| Crystal | Symmetry | Case | Method | Result | lab value |
|---|---|---|---|---|---|
| orthorhombic perovskite InYO$_{3}$ | - | - | r2SCAN+rVV10 | calculated energy band gap 3.46 eV | InYO3 (P63cm): band gap = 3.8 eV (powder, diffuse reflectance edge) |
| rhombohedral Be$_{3}$CdS$_{4}$ | No. 160 | - | DFT-r2SCAN | enthalpy of formation -1.00 eV/atom | - |
| tetragonal AlZrCu$_{2}$ | No. 123 | - | r2SCAN, with independent particles | imaginary refractive index k of the film at 365 nm 2.77; refractive index n of the film at 365 nm 2.58 | - |
| monoclinic Zr$_{2}$Bi$_{5}$O$_{12}$ | No. 12 | - | Meep, on r2SCAN | 365 nm extinction ratio as a wire-grid polarizer 4.3 dB; TM transmittance of the wire-grid polarizer at 365 nm 88 % | - |
| cubic In$_{2}$Ca$_{6}$O | No. 225 | - | DFT-r2SCAN | enthalpy of formation -1.01 eV/atom | - |
| Ti2SnO6 | P42/mnm | - | r2SCAN+rVV10 | enthalpy of formation -2.87 eV/atom | - |
| orthorhombic In$_{4}$NiCa | No. 63 | - | DFT-PBEsol | magnetic moment per atom 0.00 Bohr magnetons per atom | - |
| monoclinic Pr$_{3}$Si$_{2}$S$_{8}$I | No. 15 | - | r2SCAN+rVV10 | K$_{0}$ 57 GPa | - |
| tetragonal Ga$_{2}$ZnSiAs$_{4}$ | No. 82 | - | TASK | calculated TASK lowest direct band gap minus fundamental band gap 0.07 eV | - |
| orthorhombic Al$_{2}$CoMn$_{2}$B$_{2}$(150) slab | No. 65 | - | DFT-r2SCAN | work function φ 5.09 eV | - |
| rhombohedral ordered HgTe$_{0.25}$Se$_{0.75}$ | No. 160 | - | r2SCAN+rVV10 | magnetic moment per atom 0.00 Bohr magnetons per atom | - |
| tetragonal CuLa$_{3}$N$_{3}$ | No. 123 | - | Meep, on r2SCAN+rVV10 | 193 nm extinction ratio as a wire-grid polarizer 31.1 dB; TM transmittance of the wire-grid polarizer at 193 nm 28 % | - |
| spinel Co$_{3}$S$_{4}$ | - | gap: own, wavelength: 248, period: 100, width: 30, height: 150 | r2SCAN with the gap of VASP's r2SCAN+rVV10, with independent particles | refractive index n of the film at 248 nm 1.70; imaginary refractive index k of the film at 248 nm 1.62 | - |
| triclinic ordered CuIn$_{0.5}$Ga$_{0.5}$Se$_{0.5}$S$_{1.5}$ | No. 1 | - | DFT-r2SCAN | V/N 20.6 Å³/atom | - |
| NaInSn2 | P212121 | - | an independent-particle absorption spectrum (r2SCAN, shifted to HSE06's gap) | zero-frequency birefringence at the independent-particle level 0.147; spread of the absorption onset energy E$_{onset}$ between polarisations 0.22 eV; static refractive index in the independent-particle approximation 4.59; ε$_{∞}$ (IPA) 21.02; calculated absorption onset relative to the band gap 0.28 eV | - |
| tetragonal ordered Cd$_{0.75}$Zn$_{0.25}$Se(102) slab | No. 121 | - | DFT-r2SCAN | specific surface energy 0.38 J/m² | - |
| monoclinic Cu$_{2}$TeS$_{2}$(001) slab | No. 12 | - | r2SCAN+rVV10 | work function φ 3.93 eV | - |
| tetragonal BeZn$_{3}$S$_{4}$ | No. 121 | - | r2SCANh, of the electrons alone, at long wavelengths | linear birefringence 0.005; optical index n 2.264 | - |
| rhombohedral Bi$_{2}$CaSe$_{4}$ | No. 166 | temperature: 900, carriers: electrons, doping: 19 | DFT-r2SCAN | second-best-axis μ$_{n}$ at 900 K computed with AMSET 22 cm2/V·s; fraction of electron scattering due to polar phonons in the pure crystal at 900 K 96 %; Fröhlich scattering rate for electrons in the pristine material at 900 K 260.0 per ps; electron mobility at n = 10¹⁹ cm⁻³ and 900 K (AMSET) 15 cm2/V·s; AMSET n-type conductivity at 900 K for n = 10¹⁹ cm⁻³ 26 S/cm; n-type PF_max at 900 K (AMSET, best axis) 3.6 μW/(cm K²) | - |
| monoclinic Zn$_{2}$CdO$_{3}$ | No. 9 | - | DFT-r2SCAN | magnetic moment per atom 0.00 Bohr magnetons per atom | - |
| triclinic V$_{2}$Ag$_{3}$O$_{8}$ | No. 2 | - | r2SCAN+U | calculated smallest direct band-gap energy E$_{g}$,dir 0.54 eV | - |
| larnite (Ca$_{2}$SiO$_{4}$) | - | - | DFT-r2SCAN | theoretical density 3.34 g/cm3; decomposition energy (negative if stable) 15 meV per atom; E$_{coh}$ 6.19 eV/atom | density = 3.28 g/cm³ (monoclinic (belite)) |
| stannite SnMgCu$_{2}$Se$_{4}$ | - | - | DFT-HSE06 | calculated energy band gap 0.96 eV | - |
| tetragonal RuAs$_{2}$O$_{6}$ | No. 136 | double counting: fixed, bands: r2scan, kelvin: 600 | r2SCAN+DMFT at 600 K with a fixed double counting | resistivity change with the assumed scattering rate scaled by 0.1 72 % | - |